Computed values

formula & symmetry & method & result & expt. \\
\hline
cubic Ba₂NiWO₆ & Fm-3m & r2SCAN+U & orientation-averaged linear expansion coefficient α(300 K) 10.3 10⁻⁶/K; mean coefficient of linear thermal expansion from 300 to 1000 K 11.5 10⁻⁶/K; αL (full QHA, 300 K) 11.0 10⁻⁶/K; thermodynamic Gruneisen parameter (300 K) 1.74; (∂P/∂T)_V at 300 K 4.4 MPa/K; zero-point lattice expansion ΔV/V 0.68 % of volume & - \\
cubic GaAl₃As₄ & P-43m & DFT (r2SCAN) & orientation-averaged linear expansion coefficient α(300 K) 5.0 10⁻⁶/K; mean coefficient of linear thermal expansion from 300 to 1000 K 5.8 10⁻⁶/K; αL (full QHA, 300 K) 5.1 10⁻⁶/K; thermodynamic Gruneisen parameter (300 K) 0.69; (∂P/∂T)_V at 300 K 1.1 MPa/K; zero-point lattice expansion ΔV/V 0.42 % of volume & - \\
MgZn3Se4 & I-42m & DFT (r2SCAN) & orientation-averaged linear expansion coefficient α(300 K) 7.4 10⁻⁶/K; mean coefficient of linear thermal expansion from 300 to 1000 K 7.9 10⁻⁶/K; αL (full QHA, 300 K) 7.7 10⁻⁶/K; thermodynamic Gruneisen parameter (300 K) 0.80; (∂P/∂T)_V at 300 K 1.3 MPa/K; zero-point lattice expansion ΔV/V 0.43 % of volume & - \\
C40 TaSi₂ & P6₄22 & DFT (r2SCAN) & orientation-averaged linear expansion coefficient α(300 K) 7.2 10⁻⁶/K; mean coefficient of linear thermal expansion from 300 to 1000 K 7.9 10⁻⁶/K; αL (full QHA, 300 K) 7.4 10⁻⁶/K; thermodynamic Gruneisen parameter (300 K) 1.63; (∂P/∂T)_V at 300 K 4.1 MPa/K; zero-point lattice expansion ΔV/V 0.46 % of volume & linear thermal expansion coefficient = 9 10⁻⁶/K (hexagonal, 273 to 1273 K) \\
L10 MnPd & P4/mmm & DFT (r2SCAN) & orientation-averaged linear expansion coefficient α(300 K) 12.6 10⁻⁶/K; mean coefficient of linear thermal expansion from 300 to 1000 K 13.2 10⁻⁶/K; αL (full QHA, 300 K) 13.6 10⁻⁶/K; electronic contribution to the thermal expansion coefficient 0.1 10⁻⁶/K; thermodynamic Gruneisen parameter (300 K) 1.96; (∂P/∂T)_V at 300 K 5.2 MPa/K & - \\
rhombohedral Ba₃Sc₄O₉ & R-3 & DFT (r2SCAN) & orientation-averaged linear expansion coefficient α(300 K) 10.4 10⁻⁶/K; mean coefficient of linear thermal expansion from 300 to 1000 K 11.7 10⁻⁶/K; αL (full QHA, 300 K) 11.0 10⁻⁶/K; thermodynamic Gruneisen parameter (300 K) 1.71; (∂P/∂T)_V at 300 K 4.0 MPa/K; zero-point lattice expansion ΔV/V 0.70 % of volume & - \\
Zr3AlC2 MAX phase & P63/mmc & DFT (r2SCAN) & orientation-averaged linear expansion coefficient α(300 K) 6.8 10⁻⁶/K; mean coefficient of linear thermal expansion from 300 to 1000 K 7.7 10⁻⁶/K; αL (full QHA, 300 K) 7.1 10⁻⁶/K; thermodynamic Gruneisen parameter (300 K) 1.43; (∂P/∂T)_V at 300 K 3.0 MPa/K; zero-point lattice expansion ΔV/V 0.48 % of volume & linear thermal expansion coefficient = 9.5 10⁻⁶/K (polycrystal, along c, 298 to 673 K, variable-temperature XRD) \\
orthorhombic CaLu₂O₄ & Pnma & DFT (r2SCAN) & orientation-averaged linear expansion coefficient α(300 K) 11.3 10⁻⁶/K; αL (full QHA, 300 K) 11.7 10⁻⁶/K; thermodynamic Gruneisen parameter (300 K) 1.59; (∂P/∂T)_V at 300 K 4.1 MPa/K; zero-point lattice expansion ΔV/V 0.71 % of volume; average atomic volume at 300 K 13.31 A^3/atom & volume = 13.29 Å³/atom (diffraction) \\
tetragonal Zr₃GeO₈ & I-42m & DFT (r2SCAN) & orientation-averaged linear expansion coefficient α(300 K) 6.4 10⁻⁶/K; mean coefficient of linear thermal expansion from 300 to 1000 K 7.6 10⁻⁶/K; αL (full QHA, 300 K) 6.6 10⁻⁶/K; thermodynamic Gruneisen parameter (300 K) 1.46; (∂P/∂T)_V at 300 K 4.0 MPa/K; zero-point lattice expansion ΔV/V 0.65 % of volume & - \\
famatinite-type Cu₃SbSe₄ & - & DFT (r2SCAN) & orientation-averaged linear expansion coefficient α(300 K) 11.0 10⁻⁶/K; mean coefficient of linear thermal expansion from 300 to 1000 K 11.8 10⁻⁶/K; αL (full QHA, 300 K) 11.8 10⁻⁶/K; electronic contribution to the thermal expansion coefficient 0.3 10⁻⁶/K; thermodynamic Gruneisen parameter (300 K) 1.19; (∂P/∂T)_V at 300 K 2.1 MPa/K & linear thermal expansion coefficient = 12.4 10⁻⁶/K (300 K) \\
Ag2ZnSiS4 & Pc & DFT (r2SCAN) & orientation-averaged linear expansion coefficient α(300 K) 9.3 10⁻⁶/K; mean coefficient of linear thermal expansion from 300 to 1000 K 10.1 10⁻⁶/K; αL (full QHA, 300 K) 9.7 10⁻⁶/K; thermodynamic Gruneisen parameter (300 K) 1.03; (∂P/∂T)_V at 300 K 1.8 MPa/K; zero-point lattice expansion ΔV/V 0.55 % of volume & - \\
WZ GaAs & - & DFT (r2SCAN) & orientation-averaged linear expansion coefficient α(300 K) 6.5 10⁻⁶/K; mean coefficient of linear thermal expansion from 300 to 1000 K 7.0 10⁻⁶/K; αL (full QHA, 300 K) 6.7 10⁻⁶/K; thermodynamic Gruneisen parameter (300 K) 0.82; (∂P/∂T)_V at 300 K 1.4 MPa/K; zero-point lattice expansion ΔV/V 0.37 % of volume & GaAs (F-43m): Grüneisen parameter = 0.72 (298 K); GaAs (zincblende, F-43m): linear thermal expansion coefficient = 5.75 10⁻⁶/K (300 K) \\
PdP3 & Im-3 & DFT (r2SCAN) & orientation-averaged linear expansion coefficient α(300 K) 8.6 10⁻⁶/K; mean coefficient of linear thermal expansion from 300 to 1000 K 9.6 10⁻⁶/K; αL (full QHA, 300 K) 9.0 10⁻⁶/K; electronic contribution to the thermal expansion coefficient 0.1 10⁻⁶/K; thermodynamic Gruneisen parameter (300 K) 1.39; (∂P/∂T)_V at 300 K 2.9 MPa/K & - \\
chalcopyrite ZnSiAs₂ & I-42d & DFT (r2SCAN) & orientation-averaged linear expansion coefficient α(300 K) 6.5 10⁻⁶/K; mean coefficient of linear thermal expansion from 300 to 1000 K 7.3 10⁻⁶/K; αL (full QHA, 300 K) 6.7 10⁻⁶/K; thermodynamic Gruneisen parameter (300 K) 0.86; (∂P/∂T)_V at 300 K 1.5 MPa/K; zero-point lattice expansion ΔV/V 0.44 % of volume & - \\
Heusler Co₂FeGe & Fm-3m & DFT (r2SCAN) & orientation-averaged linear expansion coefficient α(300 K) 9.7 10⁻⁶/K; mean coefficient of linear thermal expansion from 300 to 1000 K 10.3 10⁻⁶/K; αL (full QHA, 300 K) 10.2 10⁻⁶/K; electronic contribution to the thermal expansion coefficient -0.1 10⁻⁶/K; thermodynamic Gruneisen parameter (300 K) 1.83; (∂P/∂T)_V at 300 K 6.0 MPa/K & - \\
antiperovskite Mn₃PdN & Pm-3m & DFT (r2SCAN) & orientation-averaged linear expansion coefficient α(300 K) 12.2 10⁻⁶/K; mean coefficient of linear thermal expansion from 300 to 1000 K 13.2 10⁻⁶/K; αL (full QHA, 300 K) 13.0 10⁻⁶/K; electronic contribution to the thermal expansion coefficient -0.1 10⁻⁶/K; thermodynamic Gruneisen parameter (300 K) 1.65; (∂P/∂T)_V at 300 K 4.8 MPa/K & - \\